Mn2Mo3Pt2Ni3 [P4/mmm], -1% biaxial strain in the (110) plane
functional: BEEF-vdW
density of states within about 0.2 eV of the Fermi energy: 0.856 states/eV per atom
spin polarization near the Fermi level: -8.39 %
maximum spin magnetic moment on a single atom: 3.390 Bohr magnetons

HfNbSi2C4 [P3m1]
functional: r²SCAN-L
density of states within about 0.2 eV of the Fermi energy: 0.376 states/eV per atom

Nb₂Pt₃ [P3m1], at 12 GPa
functional: DFT (PBEsol)
density of states within about 0.2 eV of the Fermi energy: 0.831 states/eV per atom

Fe₃CoNi₄ [P4/mmm]
functional: N12
density of states within about 0.2 eV of the Fermi energy: 0.800 states/eV per atom
spin polarization near the Fermi level: -52.69 %
maximum spin magnetic moment on a single atom: 2.492 Bohr magnetons

Pd₅Ag₄ [I4/mmm]
functional: r2SCAN meta-GGA
density of states within about 0.2 eV of the Fermi energy: 0.488 states/eV per atom

Hf₄AuGeC₂ [P6̄m2], +3% isotropic strain within the (0001) plane
functional: DFT-LDA
density of states within about 0.2 eV of the Fermi energy: 0.475 states/eV per atom

SrAu₃Ni₂ [P6/mmm]
functional: MS1
remark: doubtful: the cells may be in different spin or electronic states, so their differences needn't come from the stated change
density of states within about 0.2 eV of the Fermi energy: 0.467 states/eV per atom

Ni4Rh [I4/m]
functional: r2SCAN meta-GGA
density of states within about 0.2 eV of the Fermi energy: 1.084 states/eV per atom
spin polarization near the Fermi level: -74.41 %
maximum spin magnetic moment on a single atom: 0.819 Bohr magnetons

AuCuIn₂Bi₄ [P3m1]
functional: BEEF-vdW
remark: doubtful
density of states within about 0.2 eV of the Fermi energy: 0.537 states/eV per atom

titanium(IV) telluride [P6₃/mmc]
functional: vdW-DF3-opt1
density of states within about 0.2 eV of the Fermi energy: 0.481 states/eV per atom
Voigt–Reuss–Hill shear modulus: 13.46 GPa
isotropic Young's modulus in the Voigt–Reuss–Hill (VRH) scheme: 35.87 GPa
energy difference ΔE with respect to the octahedral 1T phase: 121.5 meV per atom
isotropic Poisson ratio (VRH): 0.333

ZrGa2-type TiAl₂
functional: r2SCAN meta-GGA
density of states within about 0.2 eV of the Fermi energy: 0.403 states/eV per atom

CrAs₂Se₆ [R3], using the CrP₂Se₆ cell parameters
functional: rev-vdW-DF2
density of states within about 0.2 eV of the Fermi energy: 0.608 states/eV per atom
spin polarization near the Fermi level: 51.91 %
maximum spin magnetic moment on a single atom: 2.531 Bohr magnetons

Y₄Zn₄AlPb [P4/m]
functional: DFT-LDA
density of states within about 0.2 eV of the Fermi energy: 0.676 states/eV per atom

rock-salt InP [Fm-3m]
functional: r2SCAN meta-GGA
density of states within about 0.2 eV of the Fermi energy: 0.506 states/eV per atom
mean Fermi speed: 7.008 10⁵ m/s
Voigt–Reuss–Hill shear modulus: 42.05 GPa
isotropic Young's modulus in the Voigt–Reuss–Hill (VRH) scheme: 108.3 GPa
c11: 165.2 GPa
c12: 45.42 GPa
measured: InP (F-43m): shear modulus = 34 GPa, Young's modulus = 95 GPa (polycrystal)

RbCuCoTe₂ [I4̄m2], using the RbCuMnTe₂ cell parameters
functional: DFT (PBEsol)
density of states within about 0.2 eV of the Fermi energy: 0.930 states/eV per atom
spin polarization near the Fermi level: -51.11 %
maximum spin magnetic moment on a single atom: 1.648 Bohr magnetons

SnSe₃ [P4/nmm]
functional: OFR2
density of states within about 0.2 eV of the Fermi energy: 0.340 states/eV per atom

Pd₂CuGa [P4/mmm]
functional: DFT-LDA
density of states within about 0.2 eV of the Fermi energy: 0.187 states/eV per atom
mean Fermi speed: 6.092 10⁵ m/s

VNi₅ [Cmmm], +1.5% [001] uniaxial strain
functional: r2SCAN meta-GGA
density of states within about 0.2 eV of the Fermi energy: 1.039 states/eV per atom
strain energy: 1.288 meV per atom
σ_uniaxial (tensile > 0): 2.692 GPa

TaW5Mo [Fmm2]
functional: DFT-LDA
density of states within about 0.2 eV of the Fermi energy: 0.426 states/eV per atom

CuAu₅ [C2/m]
functional: DFT (PBEsol)
density of states within about 0.2 eV of the Fermi energy: 0.283 states/eV per atom

V2CTe [P63/mmc]
functional: MS-PBEl
density of states within about 0.2 eV of the Fermi energy: 0.878 states/eV per atom

Ti6NiIn [Pm-3], at 1.5 GPa
functional: AM05
density of states within about 0.2 eV of the Fermi energy: 1.220 states/eV per atom

NiIrCu₆ [P4/mmm], +2% biaxial strain parallel to (001), zero out-of-plane strain
functional: r2SCAN meta-GGA
density of states within about 0.2 eV of the Fermi energy: 0.706 states/eV per atom
strain energy: 10.33 meV per atom
average in-plane normal stress (+ tensile, − compressive): 7.003 GPa

WC-type molybdenum mononitride [P6̄m2]
functional: HSE06 hybrid DFT
density of states within about 0.2 eV of the Fermi energy: 0.426 states/eV per atom
mean Fermi speed: 8.081 10⁵ m/s

SrAuCuGe₂ [I4̄m2]
functional: DFT-LDA
density of states within about 0.2 eV of the Fermi energy: 0.313 states/eV per atom

U₂N₂Se [P3̄m1]
functional: r²SCAN-L
density of states within about 0.2 eV of the Fermi energy: 0.897 states/eV per atom
spin polarization near the Fermi level: 99.90 %
maximum spin magnetic moment on a single atom: 1.985 Bohr magnetons
measured: ordered moment = 2.3 μB (for U, at 4 K, by neutron diffraction)

Sn₃Ge [I4̄2d]
functional: r²SCAN+rVV10
density of states within about 0.2 eV of the Fermi energy: 0.481 states/eV per atom

molybdenum diarsenide [Cmc2₁], at 6 GPa
functional: DFT (PBEsol)
density of states within about 0.2 eV of the Fermi energy: 0.187 states/eV per atom

InYPo₂ [R3̄m]
functional: TM
density of states within about 0.2 eV of the Fermi energy: 0.130 states/eV per atom

NiCo₄Ge₂ [R3̄m], -0.75% isotropic strain within the (0001) plane
functional: HISS
density of states within about 0.2 eV of the Fermi energy: 0.291 states/eV per atom
spin polarization near the Fermi level: -20.47 %
maximum spin magnetic moment on a single atom: 1.828 Bohr magnetons

SrCd₃Al₂ [P6/mmm], using the SrAg₃Al₂ cell parameters
functional: r2SCAN meta-GGA
density of states within about 0.2 eV of the Fermi energy: 0.281 states/eV per atom
Voigt–Reuss–Hill shear modulus: 42.66 GPa
isotropic Young's modulus in the Voigt–Reuss–Hill (VRH) scheme: 110.3 GPa
c11: 136.4 GPa
c12: 52.93 GPa
c13: 63.12 GPa

Te₃Se₄ [C2/m], at 4.5 GPa
functional: DFT-LDA
remark: doubtful: it relaxed to a cell whose proportions differ from the given one's by over 8%
density of states within about 0.2 eV of the Fermi energy: 0.433 states/eV per atom